First-principles data

According to DFT-PBEsol, a (110)-oriented tetragonal MnFePtNi surface in P4mm, no. 99 (11.4 Å film) has a surface energy of 2.31 J/m².
According to DFT (LDA), a tantalum-on-tungsten substitution in rhombohedral MoW2N3 in R32, no. 155 (25% Ta) has a density of states within about 0.4 eV of the Fermi level of 0.497 states/eV per atom.
According to DFT-PBEsol, a neutral vacancy on the selenium sublattice in tetragonal Cd2SSe in P-4m2, no. 115 (under +1.5% of biaxial strain in the (001) plane, 32-atom cell) has a mean outward shift of the defect site's first shell of neighbours of -0.355 Å and a largest shift of a host atom of 0.646 Å.
At the PBE+D3(BJ) level, a chlorine-on-sulfur substitution in 1T-SnS2 (under +1.6% of biaxial strain in the (0001) plane, 1 in 18) shows a lattice constant a of 3.728 Å, a lattice constant c of 5.781 Å, a mean distance from the doped site to its 3 nearest neighbours of 2.779 Å and a change in volume per atom of 1.152 %.
At the SevenNet-0 (machine-learned potential) level, BaPd2Bi2 in P4/mmm shows a volume of 28.8 Å³ per atom.
According to PBE+D3(BJ), an arsenic-on-selenium substitution (5-fold site) in orthorhombic Sb4S3Se3 in Pmc21, no. 26 (1 in 12) (remark: doubtful: the moment doesn't fit the electron count, so bands are partly filled on this k-mesh) has a net spin moment of the cell of 0.685 μB and a largest spin moment on one atom of 0.115 μB.
At the DFT-PBEsol level, a (010)-oriented monoclinic YIn2Cu3O6 surface in C2/m, no. 12 (15.2 Å film) shows a surface energy of 0.87 J/m².
According to WC, the (100) surface of TiNbO4 in I-4m2 (7.8 Å film) has a density of states within about 0.2 eV of the Fermi level of 0.227 states/eV per atom and a largest spin moment on one atom of 0.001 μB.
According to DFT (LDA), orthorhombic Al6As4SbP in C222, no. 21 has a calculated band gap of 1.19 eV.
At the DFT-r2SCAN level, a (11-20)-oriented rhombohedral PdAu surface in R-3m, no. 166 (7.1 Å film) shows a density of states within about 0.2 eV of the Fermi level of 0.639 states/eV per atom.
According to DFT (LDA), a two-dimensional (2D) nanosheet of hexagonal MoSeTe in P63mc, no. 186 (1 layer) has a cleavage energy of 0.28 J/m².
At the PW91 level, rhombohedral GeTe shows a calculated smallest direct gap of 0.764 eV.
At the SevenNet-l3i5 (machine-learned potential) level, a (010)-oriented orthorhombic MoAl2 surface in Cmmm, no. 65 (12.1 Å film) shows a surface energy of 2.00 J/m².
At the SevenNet-0+D3(BJ) (machine-learned potential) level, a neutral mercury antisite on the selenium site (next to 4 Hg) in rhombohedral Cd3Hg2S3Se2 in R3m, no. 160 (40-atom cell, from the pure elements) shows a formation energy of 1.01 eV.
According to PBE0@PBE, a neutral tin antisite on the magnesium site in a sheet of Mg2SnBr6 (27-atom cell) has a calculated widest gap near the Fermi level of 4.263 eV and a calculated gap between filled and empty levels of 4.263 eV.
According to HSE06@PBE, a (001)-oriented monoclinic InNbO4 surface (7.8 Å film) has a calculated band gap of 4.28 eV.
At the DFT-PBE level, the (100) surface of GePb2 in I-4m2 (4.7 Å film) shows a density of states within about 0.2 eV of the Fermi level of 0.681 states/eV per atom.
At the SCAN level, a neutral aluminum antisite on the germanium site in hexagonal SrAlGe in P-6m2, no. 187 (24-atom cell) shows a density of states within about 0.4 eV of the Fermi level of 0.357 states/eV per atom.
At the PBEsol+D3 level, trigonal GeSi3C3Sn in P3m1, no. 156 shows a density of states within about 0.2 eV of the Fermi level of 0.150 states/eV per atom.
At the HSE06@PBE level, wurtzite CdTe shows a calculated band gap of 1.29 eV. In experiments on CdTe (wurtzite, P63mc), the band gap is 1.53 eV (nanostructure, micro-photoluminescence).
According to HSE06@PBE, a sheet of GeBiSbTe4 has an ionization energy of 5.32 eV.
According to TPSS, a zinc-on-cadmium substitution in rhombohedral CdSiO3 in R32, no. 155 (1 in 8) (remark: doubtful: it includes the strain energy of another functional's geometry) has a substitution energy of -1.19 eV.
At the DFT-HSE06 level, the (010) surface of Al5InAs6 in Cm (12.2 Å film) shows a calculated smallest direct gap of 2.201 eV.
According to r2SCAN+D3(BJ), trigonal In2GaSeS3 in P3m1, no. 156 has a volume of 24.7 Å³ per atom.
At the DFT-PBE level, cubic Cd4SeS3 in P-43m, no. 215 shows a volume of 27.0 Å³ per atom.
According to DFT-r2SCAN, a (100)-oriented monoclinic Nb2S5 surface in C2, no. 5 (11.7 Å film) has an electron affinity of 5.68 eV.
At the DFT-r2SCAN level, monoclinic TiVSi4 in P2/c, no. 13 shows a density of states within about 0.4 eV of the Fermi level of 0.361 states/eV per atom.
According to DFT-r2SCAN, the (0001) surface of beta-MoSi2 in P6222 (6.6 Å film) has a surface energy of 2.15 J/m².
According to DFT (LDA), a (100)-oriented tetragonal SnCd2Te3 surface in I4/mmm, no. 139 (4.4 Å film) (remark: doubtful: it includes the strain energy of another functional's geometry) has a surface energy of 0.33 J/m².
According to r2SCAN+D3(BJ), a two-dimensional (2D) nanosheet of 1T-SnSe2 (3 layers) has an electron affinity of 5.31 eV. In the lab, SnSe2 (P-3m1) shows an electron affinity of 5.18 eV (n-type).
At the DFT-PBEsol level, a germanium-on-nitrogen substitution in willemite-II Si3N4 in I-43d, no. 220 (1 in 16) shows a calculated widest gap near the Fermi level of 2.104 eV and a calculated gap between filled and empty levels of 0.218 eV. As measured, undoped Si3N4 (amorphous) has a band gap of 5.0 eV (stoichiometric).
At the DFT-PBE level, a tantalum-on-titanium substitution (site 1 of 2) in monoclinic Ti4Si3Ge in P2/m, no. 10 (25% Ta) shows a density of states within about 0.4 eV of the Fermi level of 0.584 states/eV per atom.